DFT results

Crystal  Symmetry  Case  Functional  Remark  Theoretical band gap [eV]  measured
RuWNiAl  #216  -  DFT (r2SCAN)  -  0.00  -
A15 vanadium-gallium  -  spins alternating (111) planes  DFT (PBE)  -  0.00  V3Ga (Pm-3n): band gap = 0 eV (a metal, no gap)
ordered Hf<sub>0.5</sub>Zr<sub>0.5</sub>O<sub>2</sub>  #59  -  DFT (PBE)  -  4.22  -
SnCdO<sub>2</sub>  #99  on the lattice of SnMgO2  PBE+D3(BJ)  doubtful  0.42  -
PdAu  #166  +2.25% biaxial strain in the (10-10) plane, other dimensions held  DFT (PBEsol)  -  0.00  -
Sc<sub>3</sub>InGa<sub>2</sub>N<sub>6</sub>  #156  -1.2% biaxial strain in the (0001) plane  r2SCANh  -  2.10  -
ordered In<sub>0.25</sub>Ga<sub>0.5</sub>Al<sub>0.25</sub>P  #6  +2% uniaxial strain along [001], other dimensions held  HSE06@PBE  -  1.89  -
Sn3S4Se2  -  sheet, +0.5% biaxial strain in its plane  DFT (PBE)  -  1.09  -